Computed values

compound; space group; case; functional; remark; E_form [eV/atom]; expt.
AsGaIn₂Sb₂; P3m1, no. 156; -; MACE-MPA-0 (machine-learned potential); -; -0.16; -
Ge₃MoSi₃W₂; Cm, no. 8; -; PET-MAD-S 1.6 (machine-learned potential); -; -0.13; -
S₃Se₅Ta₂W₂; P3m1, no. 156; -; rVV10; -; -0.73; -
B6N3AsP2; P31m; -; GGA-PBEsol; -; -0.20; -
C₄Mo₃N₄Ti₄W; P3m1, no. 156; -; MACE-MPA-0 (machine-learned potential); -; -0.62; -
AgAu; P4/mmm; -; GGA-PBE; doubtful: it includes the strain energy of another functional's geometry; -0.04; Ag0.5Au0.5 (alloy, Fm-3m): formation enthalpy = -0.95 kcal/mol, or -0.0412 eV/atom (solid solution)
AlB₃Cr; Cm, no. 8; -; r²SCAN; doubtful: it includes the strain energy of another functional's geometry; -0.04; -
S₃Zr; P2₁/m, no. 11; -; PBE+D3(BJ); -; -1.39; formation enthalpy = -619.8 kJ/mol (powder, assessed value from Chemical Thermodynamics of Zirconium)
La₂Sb; I4/mmm, no. 139; -; GGA-PBE; -; -0.90; formation enthalpy = -1.015 eV/atom (300 K, direct-reaction isoperibol calorimetry)
AgAu₅; C2/m, no. 12; -; GGA-PBEsol; -; -0.03; -
Bi2O2Se; I4/mmm; -; r2SCAN+rVV10; doubtful: it includes the strain energy of another functional's geometry; -1.13; formation enthalpy = -437.7 kJ/mol, or -0.9072 eV/atom (298 K, temperature dependence of measured decomposition pressure)
Al₂BN₃; Cm, no. 8; -; LDA; doubtful: it includes the strain energy of another functional's geometry; -1.50; -
CaOPbSr₂; P4/mmm, no. 123; -; MACE-MPA-0 (machine-learned potential); -; -1.54; -
As₂Ga₃P; Imm2, no. 44; -; GGA-PBEsol; -; -0.34; -
ordered Ge₀.₅Si₀.₅O₂; Cmmm, no. 65; -; PBEsol+D3(BJ); doubtful: it includes the strain energy of another functional's geometry; -2.27; -
ordered Ge₀.₅Si₀.₅P; Cm, no. 8; two-dimensional (2D) nanosheet, number of layers: 1; LDA; doubtful: it includes the strain energy of another functional's geometry; -0.01; -
HfSe₆Sn₂; C2/m, no. 12; two-dimensional (2D) nanosheet, number of layers: 1; MACE-MPA-0+D3(BJ) (machine-learned potential); -; -0.60; -
α-MgCl2; R-3m; sheet, 1 layer; LDA; doubtful: it includes the strain energy of another functional's geometry; -2.07; -
NbO₈TaV₂; C222, no. 21; -; r²SCAN; -; -2.86; -
Al₄GaInN₆; Cm, no. 8; -; GGA-PBEsol; -; -1.04; -
TlSe-type InTe; -; -; r²SCAN; doubtful: it includes the strain energy of another functional's geometry; -0.38; formation enthalpy = -17.2 kcal/mol (298 K)
HfTiAg; I4mm; -; GGA-PBEsol; -; -0.09; -
BaCl₈La₂; C2/m, no. 12; -; PET-OMat-S (machine-learned potential); -; -2.62; -
Al₅CoPt₃Ru; Amm2, no. 38; -; GGA-PBE; -; -0.85; -
PdScZn; Cmcm, no. 63; -; GGA-PBEsol; -; -0.72; -
ordered NiGe₀.₅Si₀.₅; Pmc2₁, no. 26; -; LDA; doubtful: it includes the strain energy of another functional's geometry; -0.46; -
B₃Ba₃F₃MgO₉Zn₂; R3, no. 146; -; vdW-DF-cx; doubtful: it includes the strain energy of another functional's geometry; -2.91; -
Cs₄H₄O₁₆S₃Se; P1, no. 1; -; GGA-PBEsol; -; -1.57; -
Bi₂InSbTe₆; Pm, no. 6; -; MACE-MPA-0+D3(BJ) (machine-learned potential); -; -0.22; -
AlGaO₁₂Sr₄Ta₂; P4/m, no. 83; -; SevenNet-l3i5 (machine-learned potential); -; -2.88; -
Al₂GaSb₃; P3m1, no. 156; -; GGA-PBE; doubtful: it includes the strain energy of another functional's geometry; -0.18; -
cubic AlP; -; -; PBE+D3(BJ); doubtful: it includes the strain energy of another functional's geometry; -0.58; formation enthalpy = -166.5 kJ/mol (single crystal, 298 K)